Task: estimate the PBEsol result for GaKPH (P3m1, #156).
Answer: atomic volume 19.5 Å^3/atom

Q: What does TM give for AlB2-type ScB2 (P6/mmm)?
A: The atomic volume is 9.9 Å^3/atom.
When ScB2 (P6/mmm) is measured, the volume is 10.08 Å³/atom (diffraction).

Q: What does HSE06 give for W<sub>2</sub>OF<sub>8</sub> (C2/m, #12) ((001)-plane biaxial strain: +3.6%)?
A: The calculated E<sub>g</sub>^dir is 1.213 eV.

Q: What does HSEsol give for PtSrSe<sub>6</sub> (P-1, #2)?
A: The calculated E<sub>g</sub>^dir is 1.383 eV.

Q: What does LDA give for 4H hexagonal elemental silver (+1.2% [11-20] uniaxial strain) (remark: without LO-TO splitting)?
A: The maximum zone-center phonon frequency (no LO-TO splitting) is 211 cm-1.

Task: estimate the Vashishta (force field) result for silicon dioxide (P6<sub>3</sub>22, #182) (+1.6% [0001] uniaxial strain).
Answer: softest optical mode frequency at q = 0 (negative if unstable) -82.45 cm-1

Task: estimate the PBEsol result for ScInCu<sub>2</sub>O<sub>4</sub> (P2/m, #10).
Answer: E<sub>f</sub> -1.76 eV per atom

Q: What does HSE06 give for In<sub>2</sub>PSb (R3m, #160)?
A: The elastic stiffness c44 is 24.24 GPa, the isotropic Poisson ratio (VRH) is 0.280, the calculated Vickers hardness (empirical relation) is 4.153 GPa, the isotropic aggregate V<sub>P</sub> is 4.140 km s⁻¹, the v<sub>t</sub> (polycrystal) is 2.287 km s⁻¹ and the Debye temperature Θ<sub>D</sub> from the average sound velocity is 243.7 K.

Q: What does r²SCAN give for ZrGe<sub>2</sub>O<sub>6</sub> (P-31m, #162)?
A: The static relative permittivity is 20.5.

Q: What does PBEsol give for CuNiScMg (F-43m, #216)?
A: The bulk resistivity at room temperature is 11.7 μΩ cm.

Task: estimate the HSE06+BSE result for InAlO<sub>2</sub> (I4mm, #107) (+2% [110] uniaxial strain).
Answer: 589 nm refractive index with excitonic contributions included 2.486

Q: What does PET-OMat-S (machine-learned potential) give for AlNiMnW (F-43m, #216) (+1.5% shear deformation between [001] and [110])?
A: The softest optical mode frequency at q = 0 (negative if unstable) is 171.2 cm-1.

Task: estimate the MS2 result for MgSn (P-6m2) (remark: doubtful).
Answer: mean magnitude of the group velocity on the Fermi surface 12.89 10⁵ m/s

Q: What does HSE06 give for InKLi<sub>2</sub>Cl<sub>6</sub> (R-3, #148)?
A: The calculated band gap is 5.38 eV.

Q: What does vdW-DF-cx give for FeMn<sub>2</sub>Ge (P4/mmm, #123)?
A: The calculated band gap is 0.00 eV.

Q: What does PET-OMAD-S (machine-learned potential) give for Mo<sub>2</sub>SiGe<sub>3</sub> (Cm, #8)?
A: The E<sub>f</sub> is -0.32 eV per atom.

Task: estimate the LDA result for CsGeSbBr<sub>6</sub> (P312, #149).
Answer: bulk modulus K 9 GPa

Q: What does PBEsol give for Zn<sub>3</sub>Al (R-3m, #166) ((0001)-plane biaxial strain: -1.5%) (remark: doubtful)?
A: The mean magnitude of the group velocity on the Fermi surface is 13.58 10⁵ m/s.

Task: estimate the PET-OMAD-S+D3(BJ) (machine-learned potential) result for Al<sub>2</sub>Ga<sub>5</sub>NAs<sub>6</sub> (R3m, #160).
Answer: atomic volume 20.5 Å^3/atom

Q: What does PBEsol give for InSc<sub>2</sub>N<sub>3</sub> (Pmmm, #47) (remark: without LO-TO splitting)?
A: The maximum zone-center phonon frequency (no LO-TO splitting) is 613 cm-1.

Q: What does r²SCAN-L give for Zn<sub>2</sub>AuLaSi (Imm2, #44) (remark: doubtful: it includes the strain energy of another functional's geometry)?
A: The E<sub>f</sub> is -0.54 eV per atom.

Q: What does r²SCAN give for MgScNO (P4/mmm) (at 2.5 GPa)?
A: The atomic volume is 10.5 Å^3/atom.

Q: What does rVV10 give for ZrPt3S4Se4 (P3m1)?
A: The average electron effective mass is 0.47 m0.

Task: estimate the PBEsol result for SnMgSeO<sub>6</sub> (P312, #149).
Answer: elastic stiffness c33 156.2 GPa, elastic stiffness c44 41.32 GPa, isotropic Poisson ratio (VRH) 0.291, isotropic aggregate V<sub>P</sub> 6.192 km s⁻¹, v<sub>t</sub> (polycrystal) 3.361 km s⁻¹ and Debye temperature Θ<sub>D</sub> from the average sound velocity 500.3 K